Calculated properties

Calculations on Cu4ThZn (F-43m) with LDA yield a mean atomic volume of 14.6 A^3/atom. Calculations on Hf2MgN4Sc (I-4m2) with r²SCAN yield a modulus of elasticity in shear of 180 GPa and an elastic modulus of 428 GPa. Calculations on the (101) surface of CuAu-type IrNb with PBEsol yield a surface energy of 2.55 J/m². With r²SCAN, we obtain for Ge9Hf10O40Te (C2) a self-trapping energy of the hole polaron of 0.95 eV and a position of the hole polaron level relative to the valence band edge of 1.95 eV. Calculations on molybdenum diselenide (P-6m2) with r2SCAN+rVV10 yield an E_form of -0.73 eV atom⁻¹. In experiments on MoSe2 (P63/mmc), the formation enthalpy is -234.2 kJ/mol (powder, 298.15 K, fluorine-combustion calorimetry). With band alignment in G0W0 (on r2SCAN's bands), we obtain for the (0001) surface of H2Mg3Mo2N8W2 (P-3m1) an ionization energy (G0W0) of 2.06 eV and a G0W0 electron affinity of 0.85 eV. With LDA, we obtain for Sr2TiGeO6 (P4/mmm) an E_form of -3.08 eV atom⁻¹. Calculations on PSe2Ti2 (P63mc) with r²SCAN (remark: the magnetic order is undecided) yield a maximum local moment m_max of 0.19 μ_B, a saturation magnetic polarisation Js of 0.02 T, an absolute value of the spin polarization at EF of 18 % and a FM stabilisation energy against the most favourable competing order of 0.0 meV per magnetic atom. With HSE06, we obtain for InO3Si (C2/c) a calculated band gap of 3.56 eV. Calculations on Ba3Li3O9ScSm2 (C2/c) with r2SCAN+rVV10 yield a bulk elastic modulus of 100 GPa. Calculations on germanium disulfide (P-3c1) (scheme: MBD-FI, parts: layers) with the tool for HSE06 with many-body dispersion yield an exfoliation energy per unit area from dispersion-uncorrected HSE06 of -3.2 meV/Å^2. With r²SCAN, we obtain for GeNb2Mo4S12 (Pnnm) a mean atomic volume of 19.6 A^3/atom. With r²SCAN, we obtain for tetragonal PbTiO3 (P4mm) a calculated density of 7.60 g/cc, an energy above the lowest-energy combination of other phases of -27 meV atom⁻¹ and a cohesive energy of 5.75 eV atom⁻¹. Experiment gives it a density of 7.9 g/cm³ (single crystal). Calculations on CoInW2 (I4/mmm) with r²SCAN yield a maximum local moment m_max of 1.30 μ_B, a saturation magnetic polarisation Js of 0.00 T, an absolute value of the spin polarization at EF of 0.00 % and a FM stabilisation energy against the most favourable competing order of -15.7 meV per magnetic atom. Calculations on As2Cs6Se7 (P21/m) with HSE06+D3 yield a calculated smallest direct gap of 2.07 eV, a calculated band gap in the presence of spin-orbit coupling of 1.97 eV, a calculated density of 4.47 g/cc and an energy above the lowest-energy combination of other phases of 11 meV atom⁻¹. Calculations on BCa3N3 (P4/mmm) with DD-r2SCANH yield a DD-r2SCANH minimum direct gap minus fundamental gap of 0.01 eV.